According to DFT (r2SCAN), NbON (P21/m) has an average volume per atom of 11 A^3/atom. In the lab, NbON (P21/c) shows a volume of 10.65 Å³/atom (diffraction). According to r2SCAN+rVV10, LiMnPaSe4 (Imma) has an average volume per atom of 25 A^3/atom. At the DFT (r2SCAN) level, La5Zn2Bi (I4/mcm) shows an average volume per atom of 31 A^3/atom. According to r2SCAN+rVV10, K2CuInCl6 (Fm-3m, No. 225) has an average volume per atom of 25 A^3/atom.